CrSr2N3 (P-1), (0 0 1) slab, 12.1 Å film by GGA-PBEsol => ionisation energy 3.4 eV
SnPb3Se4 (P4/mmm), (1 1 0) slab, 12.1 Å film by GGA-PBEsol => ionisation energy 4.2 eV
PdRbCsSe2 (Imm2), (0 1 0) slab, 7.6 Å film by HSE => ionisation energy 4.3 eV
ScInS3, La substituting for Sc in a sheet, 1 in 4 by GGA-PBEsol (remark: doubtful) => ionisation energy 6.4 eV
Ge2SnF8, neutral Sn-on-Ge antisite (SnGe) in a sheet, 33-atom cell by GGA-PBEsol (remark: doubtful) => ionisation energy 6.9 eV
ZrTi2Se6 (C2/m), sheet, 2 layers by r²SCAN+D3(BJ)-ATM => ionisation energy 5.5 eV
strontium stannate (R-3c), (11-20) slab, 8.6 Å film by r²SCAN => ionisation energy 6.4 eV [measured: SrSnO3 (Pnma): ionisation energy 7.923 eV (film, 11 nm, in situ UPS)]
KHgTlTe (F-43m), (110) surface, 8.5 Å film by vdW-DF-cx (remark: doubtful: the cells may differ in a second way, such as a distortion that only some of them made, so their differences needn't come from the stated change) => ionisation energy 3.4 eV
TlRuF6 (R-3m), (11-20) slab, 7.7 Å film by r²SCAN => ionisation energy 8.4 eV
InSb3S6 (P21/m), sheet, 1 layer by r²SCAN+D3(BJ) => ionisation energy 5.9 eV
CrSeBr, sheet by HSE => ionisation energy 6.6 eV
CoAsO4 (C2/m), sheet, 4 layers by HSE06+D3 => ionisation energy 9.5 eV